First-principles data

| formula | space group | case | method | remark | result | experimental value |
|---|---|---|---|---|---|---|
| barium titanium hydride BaTiH4 | R-3m, no. 166 | - | HSE06 | without LO-TO splitting | highest optical phonon frequency at Γ 1580 cm^-1 | - |
| SSeV | Cm, no. 8 | NM calculation | vdW-DF2 | - | density of states within about 0.4 eV of the Fermi energy 0.761 states/eV per atom | - |
| Nb | Im-3m | - | SCAN | - | density of states within about 0.2 eV of the Fermi energy 1.488 states/eV per atom; average electron speed at the Fermi level 5.758 10⁵ m/s | - |
| Co-Cu compound Co9Cu5 | Amm2, no. 38 | biaxial ε∥ = +2.4%, (001) plane | PBEsol | - | cell length a 4.114 Å; b lattice parameter 17.61 Å; cell parameter along the c axis 4.249 Å; mass density 9.148 g/cm3; average nearest-neighbour interatomic distance 2.448 Å; minimum distance from Cu to its nearest neighbors 2.449 Å | - |
| InSb2Sn | P4/mmm, no. 123 | biaxial ε∥ = -3%, (001) plane | optB88-vdW | doubtful | energy relative to the unstrained structure 22.58 meV atom⁻¹ | - |
| SrPbZnSb2 | Cmc21 | - | r²SCAN | - | atomic volume 31 Å³ per atom | - |
| titanium selenide TiSe2 | R-3m, no. 166 | - | RPA@r2SCAN | - | E_f -1.2 eV atom⁻¹ | - |
| FeGaIr2PdTi2Zn | I212121, no. 24 | +2.4% uniaxial deformation along [100] | SevenNet-l3i5 (machine-learned potential) | - | atomic volume 14 Å³ per atom | - |
| F4ORe | C2/c, no. 15 | - | BEEF-vdW | - | calculated VBM–CBM gap 1.1 eV | - |
| As2O2S | C2, no. 5 | biaxial ε∥ = +4.5%, (001) plane | HSE06+D3 | - | calculated VBM–CBM gap 3.6 eV | - |
| Nb-Mo-Fe-Ni compound Nb8Mo6FeNi | Fmmm, no. 69 | 6 GPa | PBEsol | - | atomic volume 15 Å³ per atom | - |
| Ca-Ag-Pd-Al compound Ca2AgPd3Al4 | P-4m2, no. 115 | - | PBEsol | - | density of states within about 0.2 eV of the Fermi energy 0.596 states/eV per atom | - |
| Be3S3TeZn | Pm, no. 6 | - | r²SCAN | - | atomic volume 18 Å³ per atom | - |
| samarium iron carbide SmFe2C2 | I4/mmm, no. 139 | biaxial ε∥ = -1.5%, (100) plane | MACE-MPA-0 (machine-learned potential) | - | energy relative to the unstrained structure 5.436 meV atom⁻¹; average in-plane stress (tensile positive) -4.999 GPa | - |
| barium calcium ruthenium selenide Ba3CaRu2Se9 | P-3m1, no. 164 | - | OFR2 | - | density of states within about 0.4 eV of the Fermi energy 0.836 states/eV per atom | - |
| C12H9NOS2 | P21/c, no. 14 | - | r2SCAN+rVV10 | - | atomic volume 11 Å³ per atom | volume = 11.04 Å³/atom (100 K, diffraction) |
| Fe2AgMg3 | P4/mmm | - | MACE-MPA-0 (machine-learned potential) | - | E_f 0.1 eV atom⁻¹ | - |
| molybdenum zinc oxide Mo2ZnO4 | Fd-3m, no. 227 | -1.5% uniaxial deformation along [110] | PBEsol | - | atomic volume 11 Å³ per atom | - |
| Mn5Co | P-62m | - | LDA (VWN) | - | density of states within about 0.2 eV of the Fermi energy 1.233 states/eV per atom | - |
| Nb-Mo-Ru compound Nb3Mo2Ru | Cmmm, no. 65 | - | r2SCAN-L | - | density of states within about 0.4 eV of the Fermi energy 0.584 states/eV per atom | - |
| strontium palladium fluoride SrPdF6 | R-3m, no. 166 | - | PET-MAD-S 1.6 (machine-learned potential) | - | lowest Γ-point phonon frequency excluding acoustic modes (imaginary reported as negative) -96.02 cm^-1 | - |
| U-Au-Al compound UAu4Al | F-43m, no. 216 | - | PBEsol | - | atomic volume 19 Å³ per atom | - |
| lanthanum iron oxide LaFeO3 | Pm-3m, no. 221 | - | PBEsol | without LO-TO splitting | highest optical phonon frequency at Γ 652 cm^-1 | LaFeO3 (Pnma): highest zone-centre phonon = 641.9 cm⁻¹ (powder, 80 K, Raman) |
| scandium hafnium zirconium nitride ScHfZr2N4 | P2/m, no. 10 | - | SevenNet-l3i5 (machine-learned potential) | - | Hill shear modulus 130.1 GPa; Young's modulus (Voigt–Reuss–Hill average) 330.0 GPa; Poisson's ratio (Voigt–Reuss–Hill average) 0.269; polycrystalline longitudinal elastic wave velocity vl 7.149 km s⁻¹; polycrystalline transverse sound velocity 4.020 km s⁻¹; ΘD (elastic) 583.1 K | - |
| copper gold aluminum sulfide CuAuAl2S4 | I-4, no. 82 | 2 GPa | SevenNet-0+D3(BJ) (machine-learned potential) | - | atomic volume 19 Å³ per atom | - |
| potassium silver oxide KAgO2 | Pmmm, no. 47 | - | vdW-DF2 | - | E_f -1.0 eV atom⁻¹ | - |
| CoNi2Si4 | R-3m | - | PBEsol | - | bulk modulus 178 GPa | - |
| zinc cadmium niobium nitride ZnCdNbN3 | Cm, no. 8 | - | SevenNet-0+D3(BJ) (machine-learned potential) | - | E_f -0.3 eV atom⁻¹ | - |
| C7H10O5 | P21, no. 4 | 0.5 GPa | r2SCAN+D3(BJ) | - | lowest Γ-point phonon frequency excluding acoustic modes (imaginary reported as negative) 53.74 cm^-1 | - |
| TiWCSi | R3m | -2.4% biaxial strain in the (0001) plane | PET-MAD-S 1.6 (machine-learned potential) | - | atomic volume 13 Å³ per atom | - |
| BaGa2P2O7 | R32 | - | r²SCAN | doubtful: the cell's symmetry or starting geometry may have kept it from a lower structure | atomic volume 17 Å³ per atom | - |
| AsCu3S3Se | Ama2, no. 40 | - | PBEsol | - | atomic volume 19 Å³ per atom | - |